Simulation summary

We ran r2SCAN+rVV10 on Bi3O2S3 in I4/mmm and found that its cell volume per atom is 20.5 Å³ per atom. As measured, it has a volume of 20.31 Å³/atom (diffraction).
When LaRh2Si in #63 is calculated with r²SCAN, the cell volume per atom is 18.8 Å³ per atom.
When Al2Na2S3Se in #42 is calculated with r²SCAN, the cell volume per atom is 20.8 Å³ per atom.
When AgNaO6Sb2 in #146 is calculated with r2SCAN+rVV10, the cell volume per atom is 13.2 Å³ per atom.
We ran r²SCAN on AsBeCs in #74 and found that its cell volume per atom is 30.0 Å³ per atom.
When CaOs2P2 in #139 is calculated with r²SCAN, the cell volume per atom is 16.2 Å³ per atom.
When O4RbTlW in #5 is calculated with r²SCAN, the cell volume per atom is 20.6 Å³ per atom.
We ran r2SCAN+rVV10 on Br2I2Nb2O3 in #5 and found that its cell volume per atom is 26.2 Å³ per atom.
We ran r²SCAN on B2Ir2Ti3 in #65 and found that its cell volume per atom is 12.1 Å³ per atom.
When CuNa2P in #63 is calculated with r²SCAN, the cell volume per atom is 19.3 Å³ per atom. Experimentally, it has a volume of 20.05 Å³/atom (diffraction).
We ran r²SCAN on eitelite C2MgNa2O6 and found that its cell volume per atom is 10.4 Å³ per atom. Experiment gives C2MgNa2O6 (R-3) a volume of 10.54 Å³/atom (diffraction).
We ran r2SCAN+rVV10 on BaBiSb2Sr in #44 and found that its cell volume per atom is 34.9 Å³ per atom.